According to PBEsol, a neutral Hf vacancy in Hf3TiO8 (P-43m) (24-atom cell) has a mean outward NN displacement Δr around the defect of 0.229 Å and a largest host-atom relaxation distance of 0.274 Å. According to r2SCAN, a neutral P-on-Al antisite (next to 4 As) in BAl3P2As2 (P3m1) (32-atom cell) has a mean outward NN displacement Δr around the defect of 0.043 Å and a largest host-atom relaxation distance of 0.057 Å. In experiments on undoped BeSe (adamantine, F-43m), the band gap is 4.3 eV (300 K). At the r2SCAN level, a neutral Se vacancy in zinc-blende BeSe (F-43m) (54-atom cell) shows a calculated largest eigenvalue gap in the neighborhood of the Fermi level of 2.380 eV and a calculated highest occupied to lowest unoccupied eigenvalue gap of 2.380 eV. Experiment gives undoped Ge0.8Si0.2 (diamond, random alloy, Fd-3m) a band gap of 0.85 eV (300 K). At the r2SCAN level, a neutral Si antisite on the Ge site (site 4 of 4) in monoclinic Ge4Si (C2/m) (supercell of 30 atoms) shows a calculated largest eigenvalue gap in the neighborhood of the Fermi level of 0.521 eV and a calculated highest occupied to lowest unoccupied eigenvalue gap of 0.521 eV. When bulk NiAs2 (β, rammelsbergite, marcasite type, Pnnm) is measured, the band gap is 0.05 eV (ceramic, approximate thermal gap from 400-500 K data, sintered sample, resistivity versus temperature). According to PBE, the (100) surface of rammelsbergite (NiAs2) (slab thickness = 11.7 Å) has a calculated VBM–CBM gap of 0.00 eV. According to LDA, a neutral Hf vacancy (site 3 of 5) in monoclinic GeHf5N8 (Pm) (28-atom simulation cell, with respect to the elemental phases) (remark: doubtful: it includes the strain energy of another functional's geometry) has a defect formation enthalpy ΔHf of 9.84 eV. According to PBE, the (110) surface of orthorhombic CoNiSi2 (Pmm2) (slab thickness = 8.7 Å) has a net magnetic moment μ of 0.00 Bohr magnetons per atom. At the PBEsol level, substitutional Al on the Si site in cubic Si4Ge3C (P-43m) (1 out of 16) (remark: doubtful: it includes the strain energy of another functional's geometry) shows a substitution energy E_sub of 0.03 eV. According to PBE, the (010) surface of HfSiO4 (Cmmm) (6.6 Å film) has an IP of 7.28 eV. At the rSCAN level, tetragonal W7Mo (P-4m2) shows a D(E) averaged from about 0.4 eV below to about 0.4 eV above EF of 0.406 states/eV per atom. At the r2SCAN level, Sb substituting for Se in a sheet of W3S4Se2 (12.5% Sb) (remark: doubtful) shows a workfunction of 5.82 eV. Experimentally, Ba2BiTaO6 (R-3) has a band gap of 3.2 eV (film, 40 nm, optical absorption). At the PBE level, tetragonal Ba2BiTaO6 (I4/m) shows a calculated largest eigenvalue gap in the neighborhood of the Fermi level of 2.775 eV and a calculated highest occupied to lowest unoccupied eigenvalue gap of 2.775 eV.